Simulation summary

fluorite-type strontium chloride, under biaxial strain of +1% in the (110) plane, other dimensions fixed by GW (G0W0@PBE) → calculated smallest direct gap 8.031 eV [observed: unstrained SrCl2 (Fm-3m): band gap = 7.5 eV]
Al2 Ga1 N3 (P3m1, trigonal), under biaxial strain of -3% in the (0001) plane, other dimensions fixed by GW (G0W0@PBE) → calculated smallest direct gap 4.742 eV [observed: Al2 Ga1 N3 (alloy, P63mc): band gap = 4.87 eV (film, optical transmittance and reflectance)]
cubic lithium iodide, +1.5% biaxial strain parallel to (001) by GW (G0W0@PBE) → calculated smallest direct gap 5.987 eV [observed: unstrained LiI (rock salt, Fm-3m): band gap = 6.1 eV (mostly low-temperature values)]
alpha-magnesium hydride (P42/mnm, tetragonal) by GW (G0W0@PBE) → calculated smallest direct gap 6.727 eV
Mg1 O2 Zn1 (R3m, rhombohedral), -0.75% biaxial strain parallel to (0001) by r2SCAN+rVV10 → calculated smallest direct gap 2.161 eV [observed: Mg1 O2 Zn1 (alloy, P63mc): band gap = 4.5 eV (film)]
Na3 Se4 V1 (I-43m, cubic) by GW (G0W0@PBE) → calculated smallest direct gap 1.842 eV
AlAs (aluminum arsenide) by LDA → calculated smallest direct gap 1.965 eV [observed: smallest direct gap = 2.95 eV (cubic)]
CdZnTe2 (P3m1), on the lattice of HgZnTe2 by PBEsol → calculated smallest direct gap 0.698 eV
zinc-blende aluminium phosphide, -1% axial strain in the [111] direction by B3LYP → calculated smallest direct gap 4.602 eV [observed: unstrained AlP (F-43m): smallest direct gap = 3.6 eV (298 K)]
Al1 N2 Sc1 (P3m1, trigonal) by r2SCAN+SOC → calculated smallest direct gap 3.714 eV
w-boron nitride by HSE06@PBE → calculated smallest direct gap 9.991 eV [observed: BN (hexagonal (h-BN), P63/mmc): smallest direct gap = 6.45 eV (film, doped, 300 K, photocurrent excitation spectroscopy)]
Mg2ZnO3 (I4/mmm), +2.25% biaxial strain in the (001) plane, other dimensions held by HSE06@PBE → calculated smallest direct gap 4.693 eV
rock-salt BaO (Fm-3m) by GW (G0W0@PBE) → calculated smallest direct gap 3.063 eV [observed: smallest direct gap = 3.98 eV (NaCl type, single crystal, 2 K, direct gap at X point)]
cubic BAs (F-43m), -2.4% biaxial strain in the (001) plane by GW (G0W0@PBE) → calculated smallest direct gap 3.962 eV [observed: unstrained BAs (zinc blende, F-43m): smallest direct gap = 4.12 eV (300 K, spectroscopic ellipsometry)]
rock-salt RbF (Fm-3m), at 2 GPa by PBE → calculated smallest direct gap 6.207 eV [observed: RbF (NaCl structure, Fm-3m) at ambient pressure: band gap = 10.3 eV]
CdHgSe2 (R3m) by HSE06 → calculated smallest direct gap 0.252 eV
magnesium aluminum oxide spinel (Fd-3m, cubic), -2% axial strain in the [001] direction by HSE06@PBE → calculated smallest direct gap 7.120 eV
Ge1 Si2 Sn1 (P-4m2, tetragonal), under biaxial strain of -1.5% in the (001) plane, other dimensions fixed by LDA → calculated smallest direct gap 0.235 eV
Al2 P1 Sb1 (P-4m2, tetragonal), +1.5% strain along [001], no Poisson relaxation by PBEsol → calculated smallest direct gap 0.556 eV
zinc-blende ZnO by HSE06@PBE → calculated smallest direct gap 2.453 eV [observed: band gap = 3.27 eV (zinc blende)]
Be1 S2 Zn1 (P3m1, trigonal), +1.5% biaxial strain parallel to (0001) by HSE06@PBE → calculated smallest direct gap 4.487 eV
BeZnSe2 (P3m1) by rSCAN → calculated smallest direct gap 2.848 eV
ZnSiN2 (zinc silicon nitride) (P3m1, trigonal), at a pressure of 4.5 GPa by HSE06@PBE → calculated smallest direct gap 2.367 eV
Al3 N1 P2 (P3m1, trigonal) by r2SCAN → calculated smallest direct gap 0.501 eV
Al3 As1 Sb2 (I-4m2, tetragonal), using the Al3PSb2 cell parameters by PBEsol → calculated smallest direct gap 0.928 eV
Al1 B1 N2 (P-4m2, tetragonal), under biaxial strain of +4.5% in the (001) plane, other dimensions fixed by HSE06@PBE → calculated smallest direct gap 4.230 eV
SiGe (P-3m1) by GW (G0W0@PBE) → calculated smallest direct gap 0.726 eV
ZnTe (zinc telluride), at a pressure of 1 GPa by mBJ+SOC → calculated smallest direct gap 2.359 eV [observed: ZnTe (cubic, F-43m) at ambient pressure: band gap = 2.26 eV (300 K)]
Al1 Ga1 N2 (P3m1, trigonal), +1% biaxial strain parallel to (0001) by GW (G0W0@PBE) → calculated smallest direct gap 4.223 eV
zinc-blende cadmium(II) sulfide (F-43m, cubic) by PBE → calculated smallest direct gap 1.033 eV [observed: band gap = 2.4 eV (zincblende, 300 K, direct)]
Na1 Sb1 Te2 (R-3m, rhombohedral) by PBE → calculated smallest direct gap 1.085 eV [observed: Na1 Sb1 Te2 (alloy, Fm-3m): band gap = 0.47 eV]
CdTe (cadmium telluride) by HSE06@PBE → calculated smallest direct gap 1.431 eV [observed: band gap = 1.5 eV (sphalerite, at Γ)]